DFT results

- HfZrTi2Se8 in Amm2: DFT (PBE) calculated energy gap 0.00 eV
- Bi2SeTe2, two-dimensional (2D) nanosheet, uniaxially strained in-plane by +2%, normal to a shortest lattice vector, remaining dimensions unchanged: DFT (PBEsol) calculated energy gap 0.85 eV
- magnesium metasilicate in R3c: GW (G0W0 from PBE) calculated energy gap 8.22 eV; vs experiment: MgSiO3 (enstatite, Pbca): band gap = 8.8 eV (300 K, normal-incidence specular reflectance)
- YScGa2O6 in P-3m1, biaxially strained by +1.5% in the (10-10) plane: DFT-LDA calculated energy gap 2.41 eV
- rock salt lead(II) telluride in Fm-3m: GW (G0W0 from PBE) calculated energy gap 0.99 eV; vs experiment: band gap = 0.19 eV (rock salt, 4 K, earlier experiment)
- InGaSbCl in P3m1, at 1 GPa: rev-vdW-DF2 calculated energy gap 0.00 eV
- Cr3CuN in Pm-3m: HSE03 calculated energy gap 0.00 eV
- Ge2BiSbTe5 in R3m, external pressure of 3 GPa: hybrid DFT (HSE06) (remark: doubtful: the gap is so narrow that the bands may be crossed or inverted) calculated energy gap 0.14 eV
- NaCuI2 in R-3m: DFT (PBEsol) calculated energy gap 1.41 eV
- 4H-SiC in P63mc, -1.5% biaxial strain in the (0001) plane: HSE06@PBE calculated energy gap 3.05 eV; vs experiment: unstrained SiC (4H, P63mc): band gap = 3.3 eV (approximate)
- Ba2NbSnO6 in P4/mmm, +1.5% biaxial strain in the (001) plane: DFT (PBE) calculated energy gap 0.00 eV
- palladium disulfide in P63/mmc: r2SCAN+rVV10 calculated energy gap 0.00 eV; vs experiment: PdS2 (Pbca): band gap = 0.7 eV
- MgHgSe2 in P63mc: HSE06@PBE calculated energy gap 0.98 eV
- Na2Cu4S3 in C2/m, biaxially strained by +1.2% in the (010) plane: hybrid DFT (HSE06) calculated energy gap 0.70 eV
- InAlP2 in P-4m2, +1.6% (001) biaxial strain, out-of-plane dimension fixed: GW (G0W0 from PBE) calculated energy gap 2.05 eV; vs experiment: In0.5Al0.5P (zincblende random alloy, F-43m): smallest direct gap = 2.6 eV (film, low-temperature optical absorption)
- TaW2Mo3N6 in P3m1, biaxially strained by +0.75% in the (11-20) plane: DFT (PBE) calculated energy gap 0.00 eV